First-principles data

Q: What does DFT (r2SCAN) give for PbFeO(BO3) (Pnma)?
A: The formation enthalpy is -1.91 eV per atom.

Task: estimate the PBE0 result for Hg3Se2Br2 (C2/m).
Answer: computed direct band gap 3.35 eV
When it is measured, the band gap is 2.22 eV (direct).

Task: estimate the hybrid DFT (HSE06) result for Na2CdSnS4 (C2) (geometry: r2SCAN-rVV10).
Answer: computed VBM–CBM gap 2.97 eV

Task: estimate the DFT-LDA result for double perovskite Sr2YbNbO6.
Answer: magnetization M 0.10 μ_B/atom

Q: What does RPBE give for Ni2MnIn (Fm-3m)?
A: The cell parameter a is 6.129 Å.
As measured, it has a = 6.071 Å (L2_1, X-ray diffraction).

Task: estimate the optB86b-vdW result for B20 FeGe (P213).
Answer: atomic volume 12.4 A^3/atom
Experiment gives FeGe (P213) a volume of 12.89 Å³/atom (diffraction).

Task: estimate the DFT-LDA result for CaMn2O4 marokite.
Answer: longitudinal sound velocity 6.87 km/s, shear sound velocity 3.90 km/s and characteristic Debye temperature Θ 593 K

Task: estimate the AFQMC result for NaCl-type CaTe (geometry: r2SCAN-rVV10) (remark: in a supercell of 8 atoms, carried to the infinite crystal by the RPA).
Answer: atomic volume 32.4 A^3/atom
In the lab, CaTe (Fm-3m) shows a volume of 31.93 Å³/atom (diffraction).

Task: estimate the HSEsol result for 1T-ZrS2 (P-3m1).
Answer: atomic volume 23.0 A^3/atom

Task: estimate the rev-vdW-DF2 result for α-Sr3(PO4)2 (R-3m).
Answer: rigidity modulus μ of the isotropic aggregate 48.8 GPa, orientation-averaged Young's modulus 125 GPa, isotropic Poisson's ratio 0.278, c11 155 GPa, c12 62.3 GPa and c13 53.8 GPa

Task: estimate the LAK result for cubic CsPbCl3 (Pm-3m).
Answer: formation enthalpy -1.87 eV per atom

Q: What does DFT (PBE) give for K2CuIn3Se6 (C2/c)?
A: The computed direct band gap is 0.64 eV.

Q: What does rVV10 give for γ-Si3N4?
A: The computed direct band gap is 3.36 eV.
As measured, it has a band gap of 5.05 eV.

Q: What does rVV10 give for calcite-type FeBO3 (R-3c)?
A: The atomic volume is 9.2 A^3/atom.
In experiments on it, the volume is 8.95 Å³/atom (diffraction).

Task: estimate the r²SCAN0 result for NaOsO3 (Pnma).
Answer: compression modulus 181 GPa
When it is measured, the bulk modulus is 152 GPa (orthorhombic perovskite, synchrotron XRD compression to 41 GPa).

Task: estimate the r²SCAN+D4 result for monoclinic ZrO2 (P21/c).
Answer: compression modulus 180 GPa
As measured, ZrO2 (P21/c) has a bulk modulus of 187 GPa (single crystal, average of single-crystal elastic constants from Brillouin scattering).

Task: estimate the HSE06+D3 result for rutile MgF2.
Answer: highest vibrational frequency at Γ including longitudinal-transverse optical splitting 631 1/cm

Task: estimate the RPBE result for paraelectric SbSI (Pnma) (remark: it relaxed far from the starting structure; from a calculation that gave no moduli).
Answer: c11 1.6 GPa, c12 0.2 GPa, c13 0.5 GPa, c33 2.3 GPa, c44 0.0 GPa and c66 -0.1 GPa

Task: estimate the revPBE+D3 result for SiS2-type BeCl2.
Answer: atomic volume 21.5 A^3/atom
Experiment gives BeCl2 (Ibam) a volume of 22.58 Å³/atom (diffraction).

Q: What does BLYP give for Y2C electride (R-3m)?
A: The formation enthalpy is -0.37 eV per atom.

Q: What does hybrid DFT (HSE06) give for CdCl2-type NiI2 (R-3m) (geometry: r2SCAN-rVV10) (remark: on the structure from r²SCAN+rVV10, of the electrons alone, at long wavelengths)?
A: The index of refraction (n) is 2.37 and the double refraction is 0.322.

Q: What does HSE06+D3 give for hcp Tl?
A: The rigidity modulus μ of the isotropic aggregate is 9.04 GPa, the orientation-averaged Young's modulus is 25.3 GPa, the isotropic Poisson's ratio is 0.398, the c11 is 46.9 GPa, the c12 is 37.3 GPa and the c13 is 33.8 GPa.
Measurements on it find a shear modulus of 2.8 GPa (hexagonal), a Young's modulus of 8 GPa (hcp), a Poisson's ratio of 0.454 (hcp), a C11 of 40.8 GPa (single crystal, 300 K), a C12 of 35.4 GPa (alpha, hcp, single crystal, 295 K, adiabatic) and a C13 of 29 GPa (hexagonal, single crystal, 298 K, adiabatic).

Task: estimate the QSGW result for LiSrBO3 (P21/c) (r2SCAN-optimized structure).
Answer: computed direct band gap 9.48 eV

Q: What does DFT (PBE) give for beta-K3AlF6 (I4/m)?
A: The cell parameter a is 13.560 Å and the cell parameter along the c axis is 8.733 Å.

Q: What does vdW-DF-cx, Reuss's bound, as under hydrostatic pressure give for gray As?
A: The compression modulus is 48 GPa.
Experiment gives it a bulk modulus of 41.2 GPa (single crystal, single-crystal X-ray diffraction in helium at room temperature).

Q: What does PBE+D3 give for Sc5Sn3 (P63/mcm)?
A: The formation enthalpy is -0.74 eV per atom.

Task: estimate the SCAN result for zinc-blende InP (F-43m).
Answer: TO phonon frequency at Γ 299 1/cm
As measured, InP (F-43m) has a zone-centre TO phonon of 304 cm⁻¹ (300 K, Raman).

Q: What does AFQMC give for CsCl-type TlBr (geometry: r2SCAN-rVV10)?
A: The crystal cohesive energy is 2.84 eV per atom.
In experiments on it, the cohesive energy is 2.4 eV per atom.

Q: What does DFT-LDA give for P2Se5 (P21/c)?
A: The cell parameter a is 6.780 Å, the unit-cell parameter b is 19.445 Å, the cell parameter along the c axis is 5.376 Å and the lattice angle β is 112.82 °.

Task: estimate the r²SCAN+rVV10 result for B2 CsI.
Answer: highest vibrational frequency at Γ including longitudinal-transverse optical splitting 92.0 1/cm and longitudinal optical phonon frequency at the Γ point 92.0 1/cm
Measurements on it find a zone-centre LO phonon of 90 cm⁻¹ (CsCl type).

Q: What does r²SCAN+D4 give for epsilon-FeSi (P213) (remark: with PBEsol+U's ε∞)?
A: The highest vibrational frequency at Γ including longitudinal-transverse optical splitting is 516 1/cm.

Q: What does rVV10 give for PrFe4P12 (Im-3)?
A: The cell parameter a is 7.909 Å.
Measurements on it find a = 7.815 Å (filled skutterudite).